Calculated properties

Experimentally, Ga2Sn2S5 (orthorhombic) has a band gap of 2.14 eV. HSE06+D3 predicts that Ga2Sn2S5 (Pna21) has a theoretical bandgap energy of 2.06 eV.
Experiment gives Cu2ZnGeSe4 (I-4) a band gap of 1.38 eV (powder, diffuse reflectance). LC-ωPBE gives Cu2ZnGeSe4 (I-4) (on the r2SCAN structure) a theoretical bandgap energy of 5.49 eV.